Calculated properties

With PBEsol, we obtain for PdAl3 (P21/m) a cell length a of 3.237 Å, a unit-cell parameter b of 8.250 Å and a cell length c of 4.930 Å. With r2SCAN+D3(BJ), we obtain for Rh_Sb (3-fold site) in AsS2Sb2 (C2/m) (1 in 12) a cell length a of 10.64 Å, a unit-cell parameter b of 3.894 Å, a cell length c of 12.27 Å, an average distance from the dopant site to its 3 nearest neighbors of 2.367 Å and a ΔV_atom/V_atom of -3.307 %. With PBEsol, we obtain for N substituting for O (site 4 of 4) in Hf2SnGeO8 (Cmm2) (1 in 32) a net spin magnetic moment per cell of 1 μ_B and a maximum local spin moment of 0.676 μ_B. With LDA, we obtain for a (0 0 1) slab of perovskite CaO3Ti (Pnma) (8.0 Å film) (remark: doubtful: it includes the strain energy of another functional's geometry) a γ_surf of 1.40 J m-2. Calculations on Ir4PbSn3 (Imm2) with MACE-MPA-0 (machine-learned potential) yield a ΔH_f of -0.10 eV per atom. With HSE06, we obtain for Mg_Zn (site 2 of 3) in AgAl3Y2Zn4 (C222) (1 in 12) (remark: doubtful: it includes the strain energy of another functional's geometry) a substitutional energy of 0.55 eV. Calculations on N substituting for O in CsZn2BO3Cl2 (R32) (1 in 12) with DSH yield a calculated ε(lowest unoccupied) − ε(highest occupied) of 6.385 eV, a net spin magnetic moment per cell of 1 μ_B and a maximum local spin moment of 0.533 μ_B. With HSE06, we obtain for the (010) surface of Cd3ZnS3Te (Cm) (4.1 Å film) a VBM depth below vacuum of 6.54 eV. With r2SCAN, we obtain for Zr2Si (P-62m) a V/N of 19.8 A^3/atom. In the lab, Zr2Si (I4/mcm) shows a volume of 19.39 Å³/atom (diffraction). Calculations on Rh_Al^0 (site 1 of 3) in Al5CuRh6 (C2/m) (36-atom cell) with r2SCAN yield a DOS within ~0.4 eV of E_F of 0.369 states/eV per atom. With PBEsol+SOC, we obtain for a (010) film of Y2CuTe (about 11 Å thick (on the ordered crystal's own axes), with S for the outermost Te) a DOS within ~0.2 eV of E_F of 0.748 states/eV per atom. Calculations on a (0 1 0) slab of laurionite-type HIOSr (10.5 Å film) with PBEsol yield a γ_surf of 0.48 J m-2. With r2SCAN, we obtain for A15 Cr3Ge a V/N of 11.7 A^3/atom. With HSE06, we obtain for AlLi2Se4Tl (I-4) a calculated largest energy gap near the Fermi level of 2.408 eV and a calculated ε(lowest unoccupied) − ε(highest occupied) of 2.408 eV. Calculations on a (1 0 0) slab of AuCZr2 (Cmcm) (8.1 Å film) with PET-OMat-S (machine-learned potential) yield a γ_surf of 1.92 J m-2. With BEEF-vdW, we obtain for GaInNa2Se4 (I-4) an electron effective mass of 0.23 mₑ.